Formula	Space group	Case	Method	Remark	Result	measured
trigonal CaMg2Bi2	P-3m1	(0001) surface, thickness t = 22.8 Å	r²SCAN	doubtful: it includes the strain energy of another functional's geometry	E_surf 0.54 J m⁻²	-
GaPO4	C2221	-	PET-MAD-S 1.6 (machine-learned potential)	-	V/N 13.8 Å³ per atom	volume 13.89 Å³/atom (diffraction)
rhombohedral Bi2Se3	R-3m	ultrathin sheet, 3-layer	rSCAN	-	E_vac − E_VBM 5.82 eV	-
AgCuIn4	I422	-	SevenNet-l3i5 (machine-learned potential)	-	V/N 21.9 Å³ per atom	-